Simulation summary

MgYCu2 (Fm-3m), (110) surface, 9.3 Å film / GGA-PBEsol / electron work function 3.17 eV
GST124 (R3m), substitutional Pd on the Sb site (site 2 of 2), site fraction 1/8 / rVV10 / total magnetization of the cell 1.022 μB / maximum local spin moment 0.285 μB
Zr2Zn3Al3 (Pmmm) / OFR2 / DOS within ~0.4 eV of EF 0.284 states/eV per atom
Sr₂AuGa₄Ge₃ (P4̄m2), substitutional Ag on the Au site, site fraction 1/4 / r²SCAN+SOC (remark: doubtful: it includes the strain energy of another functional's geometry) / substitution energy E_sub 0.79 eV
Zr₅Ru₄Cu (110) surface (P4/mmm), 4.6 Å thin film / r²SCAN / electron work function 3.86 eV
ordered CdSe₀.₆Te₀.₄ (Cm), substitutional P on the Te site (site 1 of 2), site fraction 1/6 / PET-OMat-S (machine-learned potential) / substitution energy E_sub 1.25 eV
Hg₂ZnSTe₂ (I4̄m2) / GGA-PBEsol / lowest q = 0 optical phonon frequency ν_opt (minus sign if imaginary) 26.45 cm-1
CoCrP2 (Pmc21), (110) surface, 8.2 Å film / r²SCAN / E_surf 1.43 J/m^2
La₂Cu₂O₅ (C2/m) / GGA-PBEsol / formation enthalpy -2.18 eV/atom
NbW₃Mo₆ (P2₁/m) / GGA-PBEsol / theoretical bandgap energy 0.00 eV
SrAg2Zn (R3m), neutral Ag interstitial, 32-atom cell / r²SCAN / DOS within ~0.4 eV of EF 0.413 states/eV per atom
Tl₃SeF (010) surface (P2₁/m), 8.4 Å thin film / HSE / theoretical direct band gap 2.332 eV
NbVCu₄ (C2/m) / WC (remark: doubtful: it includes the strain energy of another functional's geometry) / ΔH_mix relative to NbCu₂ (Immm) and VCu₂ (Immm) 0.649 meV/atom
Zr5TaGe4 (P4/m), neutral Ge interstitial, 30-atom cell / r²SCAN / greatest distance moved by any host atom 0.521 angstrom
YPdAs₂ (C2/m), neutral H at an interstitial site, 32-atom supercell, elemental reference states / LDA (remark: doubtful: it includes the strain energy of another functional's geometry) / defect formation energy 0.16 eV
CuMn₄GaSe₈ (I4̄m2), neutral antisite Ga on the Mn sublattice, 28-atom simulation cell / HISS / total magnetization of the cell 28 μB / maximum local spin moment 4.376 μB
lanthanum orthophosphate (P2₁/c) / HSE / lattice constant a 6.497 angstrom / lattice parameter b 7.103 angstrom / c-axis lattice parameter 8.274 angstrom / lattice parameter β (conventional cell) 126.0 deg [experiment: a = 6.839, b = 7.075, c = 6.508 Å (monazite, P21/n setting, powder XRD, on the paper's own axes)]
ScHfRuCo (F4̄3m), substitutional Ni on the Co site, site fraction 1/8 / GGA-PBEsol / DOS within ~0.4 eV of EF 0.509 states/eV per atom / electron spin polarization in an energy window around EF 5.82 % / total magnetization of the cell 0.854 μB / maximum local spin moment 0.173 μB
Ga₃PAsSb (Pmn2₁), neutral antisite As on the Ga sublattice (next to 1 P and 3 Sb), 24-atom simulation cell / r²SCAN / average nearest-neighbor outward relaxation at the defect site 0.127 angstrom / greatest distance moved by any host atom 0.218 angstrom
TaCo₆Si₆ (P6/mmm) / GGA-PBEsol (remark: without LO-TO splitting) / highest optical phonon frequency at Γ 507 cm-1
Ga₃AlP₃Sb (Amm2), neutral antisite Sb on the Al sublattice, 32-atom supercell, elemental reference states / GGA-PBEsol / defect formation energy 2.53 eV
InGa₆P₇ (R3), substitutional Al on the Ga site (site 1 of 2), 8.33% Al-doped / HSE / lattice constant a 10.34 angstrom / c-axis lattice parameter 9.561 angstrom / average of the 4 shortest interatomic distances from the doping site 2.372 angstrom / per-atom volume change ΔV/V0 -0.023 %
BaScP (P4/nmm) / HSE / DOS within ~0.4 eV of EF 0.594 states/eV per atom
NaInTiF₆ (P312), substitutional Cl on the F site, site fraction 1/18 / HSE (remark: doubtful: two programs disagree under PBEsol) / c-axis lattice parameter 5.882 angstrom / per-atom volume change ΔV/V0 3.967 %
Li₂TlI₃ (P4̄m2), neutral missing Tl atom, 48-atom simulation cell / DD-r²SCANH / total magnetization of the cell 1 μB / maximum local spin moment 0.053 μB
Hf₆AgSb₂, thin film exposing the (101̄0) face, approximately 13 Å thick, indexed in the ordered unit cell, with Zr on the outermost Hf sites / GGA-PBEsol / electron work function 3.96 eV
CaHgBr₂ (R3̄m) / GGA-PBEsol (remark: without LO-TO splitting) / highest optical phonon frequency at Γ 234 cm-1
Zr₄Ir₄SiGe₃ (Pm) / r²SCAN+rVV10 / theoretical bandgap energy 0.00 eV
ordered PtS₁.₂₅Te₀.₇₅ (Pm), neutral missing S atom (site 5 of 5), 24-atom simulation cell / r²SCAN / DOS within ~0.4 eV of EF 0.288 states/eV per atom
La₂PdPtPAsO₂ (Pmm2) / HSE / theoretical bandgap energy 0.00 eV
Sc2Ni6Si (C2/m), (100) surface, 8.3 Å film / HSE / theoretical bandgap energy 0.00 eV
Rh₃Co₄ (Imm2) / r²SCAN (remark: doubtful) / V/N 12.5 Å^3/atom